First-principles data

According to LAK, a neutral As-on-Se antisite (site 1 of 2) in a sheet of As2Se3 (30-atom cell) has a CBM depth below vacuum of 4.39 eV. At the PBE+D3 level, the (001) surface plane of rock-salt CaSe (d$_{slab}$ = 11.8 Å) shows a CBM depth below vacuum of 2.52 eV. When CaSe (Fm-3m) is measured, the electron affinity is 2.32 eV (temperature dependence of conductivity and thermionic emission).